First-principles data

| Compound | Space group | System | Functional | Volume per atom [Å³/atom] | expt. |
|---|---|---|---|---|---|
| rock salt germanium selenide | - | - | PBEsol | 21.5 | GeSe (Pnma): volume = 22.57 Å³/atom (diffraction) |
| MnCoPd2Pt8 | No. 107 | - | MACE-MPA-0 (machine-learned potential) | 15.2 | - |
| TiW | No. 123 | - | EAM (force field) | 16.6 | - |
| YFeGa | No. 129 | (110) biaxial strain, ε = -1% | r²SCAN | 18.5 | - |
| Ba2MnTeO6 | No. 123 | - | r²SCAN | 13.9 | Ba2MnTeO6 (Fm-3m): volume = 13.84 Å³/atom (100 K, diffraction) |
| RbCoCrF6 | P312 | - | r²SCAN | 16.3 | - |
| AgCuAuI2Br2 | Aem2 | - | PET-OMat-S (machine-learned potential) | 32.4 | - |
| Mg2Co2Ga3 | No. 12 | (001) biaxial strain, ε = -1% | r²SCAN | 15.0 | - |
| Fe3Ni | No. 65 | - | PET-OMat-S (machine-learned potential) | 11.4 | - |
| Kr | Fm-3m | at 1.5 GPa | rVV10 | 36.1 | - |
| TiWO4 | C2/m | - | PBEsol | 12.2 | - |
| Ni2Se3S | C2/m | C2/m order with 42% unlike pairs | rev-vdW-DF2 | 17.2 | - |
| AlAu3O6 | No. 12 | - | HSE06 | 12.2 | - |
| Sc4Co2Cu | No. 166 | - | r²SCAN | 17.3 | - |
| Ba3ZnAs2O | No. 123 | - | HSE06 | 33.4 | - |
| MgSc2Fe | No. 123 | (001) biaxial strain, ε = -2% | TM | 18.6 | - |